Simulation summary

gamma-Ni31Si12(10-10), nonmagnetic calculation by PBEsol => surface energy 2.25 J/m2
AuCa (Cmcm), neutral missing Ca atom by r2SCAN => change of the net moment by a vacancy 0.00 μB
wurtzite CdTe by r2SCAN => volume 35.2 Å³/atom; vs experiment: CdTe (F-43m): volume 34.01 Å³/atom (diffraction)
MnGdTeO6 (C2/c) by r2SCAN => net moment 0.00 μB/atom
RuThSi3 (I4mm) by r2SCAN => volume 17.7 Å³/atom
MnGdO4 (I41/amd) by r2SCAN => density 5.67 g/cm³, energy above competing phases 35 meV/atom, cohesive energy 5.70 eV/atom
Cu7YLa8O24 (Pm-3m) by r2SCANh => net moment 0.05 μB/atom
Cu4La3Ge4 (Immm) by r2SCAN+rVV10 => energy of formation -0.64 eV/atom